optB88-vdW run on B1 C4 Cu1 N4 (space group P-43m, cubic), -4.5% uniaxial strain along [001] finished: mean atomic volume = 15.8 A^3/atom
BLYP run on famatinite Cu3SbS4 (space group I-42m) finished: mean atomic volume = 21.9 A^3/atom [observed: volume 19.49 Å³/atom (diffraction)]
rigid-ion Morse (force field) run on Ca1 Ge1 O5 Zr1 (space group C2/c, monoclinic), +1.6% biaxial strain in the (001) plane finished: mean atomic volume = 13.9 A^3/atom
HSE run on Ba3 Ir1 O6 (space group C2/m, monoclinic) (remark: not the ground state) finished: mean atomic volume = 16.7 A^3/atom
PET-OMat-S (machine-learned potential) run on Br6 Cs2 Ir1 Li1 (space group P-3m1, trigonal) finished: mean atomic volume = 34.1 A^3/atom
optB86b-vdW run on W3Ta2C5 (space group P-6m2) finished: mean atomic volume = 10.9 A^3/atom
LDA run on Ag2 Si1 Te4 Zn1 (space group I-4, tetragonal) finished: mean atomic volume = 27.8 A^3/atom
SOGGA run on Pt2AuCu5 (space group I4/mmm) finished: mean atomic volume = 12.9 A^3/atom
HSE run on Ag2 Ga2 Ge1 O6 (space group C2/m, monoclinic) finished: mean atomic volume = 12.7 A^3/atom
HSE06+D3(BJ) run on Zn4Br7Cl (space group Fmm2) finished: mean atomic volume = 27.4 A^3/atom
BEEF-vdW run on Nb2 Ni1 Ru1 (space group P4/mmm, tetragonal) finished: mean atomic volume = 15.2 A^3/atom
HSE run on LaPtGe2Al (space group I4mm) finished: mean atomic volume = 20.1 A^3/atom